Computed values

With r²SCAN, we obtain for 413 MAX phase Ti$_{4}$AlN$_{3}$ a formation energy of -1.65 eV/atom. Calculations on Bi on the Si site ($\mathrm{Bi_{Si}}$) in sillimanite (Al$_{2}$SiO$_{5}$) (Pnma) (1 in 4) with N12 yield a net spin moment of the cell of 1.001 μB and a largest spin moment on one atom of 0.360 μB. Calculations on KIBr$_{2}$ (R$\bar{3}$m) with PBEsol (remark: without LO-TO splitting) yield a highest zone-center phonon frequency of 164 cm-1. Calculations on Pt$_{2}$NiPdGe$_{2}$ (P$\bar{4}$m2) with LDA yield a density of states within about 0.4 eV of the Fermi level of 0.257 states/eV per atom. With HSE06, we obtain for a neutral vacancy on the O sublattice ($\mathrm{V_{O}}$) in Sc$_{3}$GaO (P6$_{3}$/mmc) (30-atom cell) a density of states within about 0.4 eV of the Fermi level of 0.721 states/eV per atom. With PET-MAD-S 1.6 (machine-learned potential), we obtain for Cu$_{4}$Zn$_{4}$Al (I4/mmm) an elastic constant C44 of 57.26 GPa, a Poisson's ratio (Hill average) of 0.340, a longitudinal speed of sound in a polycrystal of 4.611 km/s, a transverse speed of sound in a polycrystal of 2.269 km/s and an elastic Debye temperature of 324.4 K. With r²SCAN, we obtain for PdZn$_{8}$ (I4/mmm) a density of states within about 0.4 eV of the Fermi level of 0.245 states/eV per atom. With PET-MAD-S 1.6 (machine-learned potential), we obtain for Sn$_{4}$SSe$_{2}$Te (P4/mmm) a volume of 28.1 Å³/atom. With PBEsol, we obtain for B on the Te site ($\mathrm{B_{Te}}$) in NiAs-type scandium monotelluride (P6$_{3}$/mmc) (25% B) a density of states within about 0.4 eV of the Fermi level of 0.771 states/eV per atom. With PBEsol, we obtain for neutral antisite In on the Zn sublattice ($\mathrm{In_{Zn}}$) (site 2 of 3) in La$_{2}$Pt$_{3}$Zn$_{4}$In (P$\bar{4}$m2) (30-atom cell, from the pure elements) a formation energy of 0.13 eV. Calculations on Zr on the Hf site ($\mathrm{Zr_{Hf}}$) (next to 10 Hf and 2 Si) in Hf$_{8}$Si (I4/mmm) (1 in 24) with OFR2 (remark: doubtful: it includes the strain energy of another functional's geometry) yield a substitution energy of -0.06 eV. Calculations on the (010) surface of Ag2PdF4 (P21/c) (13.1 Å film) with LDA yield a calculated band gap of 0.97 eV. With PBEsol, we obtain for NbMoAl$_{6}$ (C2/m) a net magnetic moment of 0.06 μB/atom. With r²SCAN+rVV10, we obtain for the (110) face of Ti$_{4}$WRu$_{3}$ (P4/mmm) (4.3 Å film) a density of states within about 0.2 eV of the Fermi level of 0.894 states/eV per atom. With r²SCAN+rVV10, we obtain for Zr$_{3}$Ti$_{3}$CoSe$_{2}$ (P$\bar{6}$2m) a density of states within about 0.4 eV of the Fermi level of 0.736 states/eV per atom. With DD-RSH-CAM, we obtain for As on the Ge site ($\mathrm{As_{Ge}}$) in La$_{2}$GeI$_{2}$ (R$\bar{3}$m) (1 in 7) a largest spin moment on one atom of 0.049 μB. Experiment gives bulk BeGeN2 (Pmc21) a band gap of 4.9 eV (powder, diffuse reflectance). Calculations on the (100) face of BeGeN$_{2}$ (Pna2$_{1}$) (5.1 Å film) with HSE06 yield a calculated band gap of 3.34 eV. Calculations on Ti$_{5}$Nb (Amm2) with PBEsol yield a lowest optical phonon at the zone centre (negative if imaginary) of 79.33 cm⁻¹. Calculations on F substituting for O (14-fold site) in Ba3GaO5 (I4/mcm) (1 in 20) with HSE06 (remark: doubtful: it includes the strain energy of another functional's geometry) yield a substitution energy of -4.83 eV. With HSE06, we obtain for the (100) face of CaPd$_{2}$GeSi (I4mm) (8.4 Å film) a density of states within about 0.2 eV of the Fermi level of 0.435 states/eV per atom. Calculations on a neutral Al-on-In antisite (site 2 of 5) in In7AlAs8 (Pmm2) (32-atom cell) with r²SCAN yield a mean outward shift of the defect site's first shell of neighbours of -0.138 Å and a largest shift of a host atom of 0.142 Å. Calculations on Co on the In site ($\mathrm{Co_{In}}$) in pyrochlore indium germanate (1 in 8) with PBEsol yield a net spin moment of the cell of 4 μB and a largest spin moment on one atom of 2.838 μB. With r²SCAN+D3(BJ), we obtain for Hf$_{4}$Te$_{3}$SeH$_{4}$I$_{4}$ (R3m) a formation energy of -1.01 eV/atom. With HSE06, we obtain for the (100) face of SrO$_{2}$ (strontium peroxide) (Cmcm) (12.9 Å film) a surface energy of 0.39 J/m2.